Simulation summary

melilite-type V2ZnNa2O7
functional: r²SCAN
mean atomic volume: 14.3 Å³/atom

SrCaGe [Pnma]
functional: r²SCAN
mean atomic volume: 31.0 Å³/atom
experiment: volume 30.77 Å³/atom (diffraction)

GdSiTe3 [R-3, rhombohedral]
functional: r²SCAN+rVV10
mean atomic volume: 33.6 Å³/atom

Nd3HO4 [Pmma, orthorhombic]
functional: r²SCAN
mean atomic volume: 14.6 Å³/atom